r2SCAN+rVV10 gives Na2TeO4 in Pbcn, no. 60 a shear modulus of 36 GPa and a Young's modulus of 93 GPa.
r²SCAN predicts that Ti4GeN2 in Cmcm, no. 63 has a net magnetic moment of 0.0 μB/atom.
HSE06 gives BeGeN2 in Pna21, no. 33 a calculated least direct gap of 5.03 eV. Measurements on BeGeN2 (Pmc21) find a band gap of 4.9 eV (powder, diffuse reflectance).
HSE06 gives BiRuO4 in P1, no. 1 a volume of 13 Å³/atom.
r2SCAN+rVV10 predicts that Ga2Te in P-3m1, no. 164 (spin polarization neglected) has a volume of 27 Å³/atom.
r²SCAN predicts that LaTiAg6 in P63/mmc has a net magnetic moment of 0.3 μB/atom.
PBEsol+DMFT at 600 K with a fixed double counting, paramagnetic gives MgV4Pd2 in I4/mmm (double counting: fixed, bands: pbesol, kelvin: 600) a paramagnet's gap by DMFT of 0.0 eV, a mass enhancement by DMFT of 1.30, an electronic heat capacity coefficient γ by DMFT, per formula unit of 19.6 mJ/(mol K²), a paramagnet's largest lasting local moment along one axis by DMFT of 0.41 μB and a largest instantaneous local moment along one axis by DMFT of 2.00 μB.
r²SCAN predicts that CoFeNb2Te4 in P3m1, no. 156 has a net magnetic moment of 0.0 μB/atom.
r²SCAN gives NiAs-type IrSn in P63/mmc a formation energy of -0.3 eV/atom.
r²SCAN gives ordered Zr0.5Ti0.5O2 in Cmmm, no. 65 a bulk modulus of 225 GPa. When Zr0.5Ti0.5O2 (columbite-type (alpha-PbO2), disordered cations, Pbcn) is measured, the bulk modulus is 144 GPa (ceramic, 300 K, high-pressure x-ray diffraction).
r²SCAN gives tetragonal Mn2NiGa in I-4m2 a largest atomic moment of 3.66 μB, a magnetisation of 0.10 T, a size of the spin polarisation at Fermi level of 1 % and a lead of parallel spins over the best other order of -176 meV per magnetic atom.
r²SCAN predicts that WTc2Co9 in P-3m1, no. 164 (spin polarization neglected) has a formation energy of 0.3 eV/atom.
PBEsol gives ordered FeGa0.25Al0.75 in Im-3m, no. 229 a shear modulus of 105 GPa and a Young's modulus of 267 GPa.
r²SCAN gives Ti3WN6 in Pm, no. 6 a formation energy of -1.2 eV/atom.
r2SCAN+rVV10 predicts that RuPoBr6 in P2/c, no. 13 has a density of 5.29 g/cm³, an energy above competing phases of 105 meV/atom, a cohesive energy of 2.61 eV/atom and a states at Fermi level of 0.47 per eV per atom.
r²SCAN predicts that o'-P2O5 in Pnma, no. 62 has a formation energy of -2.1 eV/atom. Measurements on P4O10 (hexagonal, R3c) find a formation enthalpy of -2984 kJ/mol (298.15 K, relative to white P).